Calculated properties

| Crystal | Space group | Theory | Mean atomic volume [Å3/atom] | expt. |
|---|---|---|---|---|
| monoclinic In2O3 | C2/m | PBE | 13.8 | In2O3 (R-3c): volume 12.61 Å³/atom (diffraction) |